DFT results

Formula; Symmetry; System; Functional; Result; measured
Cd6S2SeTe3; P3m1; -; PET-OMat-S (machine-learned potential); "Hill shear modulus 14.03 GPa; Young's modulus (Voigt–Reuss–Hill average) 37.70 GPa; elastic constant C11 62.68 GPa; elastic constant C12 29.57 GPa; elastic constant C13 26.83 GPa; elastic constant C33 69.76 GPa"; -
tetragonal Fe5Pt3; I-4m2; -; MACE-MPA-0 (machine-learned potential); "Hill shear modulus 60.94 GPa; Young's modulus (Voigt–Reuss–Hill average) 164.7 GPa; elastic constant C11 216.1 GPa; elastic constant C12 178.1 GPa; elastic constant C13 154.9 GPa; elastic constant C33 255.7 GPa"; -
tetragonal Ti3Mo5; P4/mmm; -; EAM (force field); "Hill shear modulus 93.46 GPa; Young's modulus (Voigt–Reuss–Hill average) 241.7 GPa; energy difference ΔE with respect to the Cmmm phase -2.14 meV atom⁻¹; Poisson's ratio (Voigt–Reuss–Hill average) 0.293; longitudinal sound speed in the polycrystalline material 6.315 km s⁻¹; aggregate shear-wave velocity VS 3.416 km s⁻¹"; -
hexagonal Sn2GeN; P63/mmc; -; MACE-MPA-0 (machine-learned potential); "Hill shear modulus 9.56 GPa; Young's modulus (Voigt–Reuss–Hill average) 27.22 GPa; elastic constant C11 72.56 GPa; elastic constant C12 62.41 GPa; elastic constant C13 51.80 GPa; elastic constant C33 62.65 GPa"; -
rock-salt LiH; -; -; DFT (r2SCAN); "Hill shear modulus 42.75 GPa; Young's modulus (Voigt–Reuss–Hill average) 91.40 GPa; elastic constant C11 80.25 GPa; elastic constant C12 12.90 GPa; elastic constant C44 50.15 GPa"; shear modulus 35.6 GPa (polycrystal, 298 K, 7Li isotope, ultrasound), Young's modulus 76 GPa (polycrystal, 298 K, 7Li isotope, ultrasound), C11 63.6 GPa (single crystal, ultrasonic sound velocity), C12 15 GPa (single crystal, ultrasonic), C44 46.04 GPa (single crystal, 298 K, natural Li isotopes, adiabatic)
cubic Cu7Ag; Fm-3m; on the lattice of Pd7Ag; GFN1-xTB (tight binding); "Hill shear modulus 12.23 GPa; Young's modulus (Voigt–Reuss–Hill average) 33.73 GPa; elastic constant C11 58.58 GPa; elastic constant C12 40.48 GPa; elastic constant C44 14.96 GPa; Poisson's ratio (Voigt–Reuss–Hill average) 0.379"; -
tetragonal CuMg5; P4/mmm; -; SevenNet-0 (machine-learned potential); "Hill shear modulus 13.28 GPa; Young's modulus (Voigt–Reuss–Hill average) 36.33 GPa; elastic constant C11 62.36 GPa; elastic constant C12 37.87 GPa; elastic constant C13 39.17 GPa; elastic constant C33 54.70 GPa"; -
hexagonal Zr4ZnCdC2; P-6m2; -; PET-MAD-S 1.6 (machine-learned potential); "Hill shear modulus 52.43 GPa; Young's modulus (Voigt–Reuss–Hill average) 135.0 GPa; elastic constant C11 222.0 GPa; elastic constant C12 60.43 GPa; elastic constant C13 52.53 GPa; elastic constant C33 183.9 GPa"; -